First-principles data

crystal & symmetry & system & method & remark & result & experimental value \\
\hline
elpasolite cesium sodium lanthanum chloride & - & neutral V_Cs center, 30-atom cell, μi = μi(pure element) & r2SCAN & doubtful: the cell's symmetry or starting geometry may have kept it from a lower structure & formation energy 6.14 eV & - \\
rhombohedral hexalithium uranate & No. 166 & (101̄1) face, d_slab = 10.3 Å & HSEsol & - & calculated minimum vertical band gap 4.147 eV & - \\
alpha-NiS & P63/mmc & (10-10) surface, 11.8 Å film & LDA & - & calculated VBM–CBM gap 0.00 eV & bulk NiS (hexagonal NiAs-type, low-temperature phase, P63/mmc): band gap 0.15 eV (single crystal, optical reflectivity) \\
tetragonal Pt₂NiZn & No. 139 & - & r2SCAN+SOC & - & net spin moment 0.33 Bohr magnetons per atom & - \\
MgPb2SnSe4 & Cmmm & - & evGW0@r2SCAN & - & calculated VBM–CBM gap 0.75 eV & - \\
Ti₄RhAg & - & (110) film, about 8 Å thick, with iridium in place of the outermost rhodium & PBEsol & - & net spin moment 0.24 Bohr magnetons per atom & - \\
orthorhombic mercury tetraborate & No. 31 & Si_B center (site 2 of 2), 1 in every 16 substituted & r2SCAN & - & lattice constant a 10.84 Å; b 4.455 Å; c lattice constant 4.250 Å; average distance from the dopant site to its 4 nearest neighbors 1.618 Å; change in average atomic volume 4.379 % & - \\
L10 CoPt & P4/mmm & Cr substituting for Pt, 12.5% Cr & PBEsol & doubtful & DOS within ~0.4 eV of EF 1.165 states/eV per atom; near-EF spin polarization -52.99 %; net spin magnetisation per cell 12.79 μB; largest single-site spin moment (m_max) 2.208 μB & - \\
rhombohedral RbK₂LaBr₆ & No. 146 & neutral V_La center, 40 atoms/cell & r2SCAN & - & calculated largest energy gap near the Fermi level 2.773 eV; calculated energy separation between the highest filled and lowest empty states 1.156 eV & - \\
cubic K₄Ta₃NbO₁₂ & No. 229 & neutral Nb_Ta center, 40-atom cell, μi = μi(pure element) & vdW-DF-C09 & doubtful: it includes the strain energy of another functional's geometry & formation energy 0.79 eV & - \\
hexagonal RhSn & No. 194 & (101̄0) face, d_slab = 10.1 Å & PBEsol & - & surface energy 1.29 J m⁻² & - \\
tetragonal LaRh₂B₂N & No. 139 & S_N center, 1 in every 5 substituted & r2SCAN & - & DOS within ~0.4 eV of EF 0.177 states/eV per atom & - \\
rhombohedral Ti₄C₃Bi & No. 166 & (112̄0) face, d_slab = 6.3 Å & r2SCAN+SOC & - & surface energy 2.26 J m⁻² & - \\
tetragonal IrCu₃ & No. 129 & - & PBEsol & - & compression modulus 201 GPa & - \\
CaZnAl & Imm2 & (100) surface, 9.0 Å film & PBEsol & doubtful & DOS within ~0.2 eV of EF 0.653 states/eV per atom & - \\
cubic ZrRuIrAl & No. 216 & - & r2SCAN & - & volume 15.5 Å³ per atom & - \\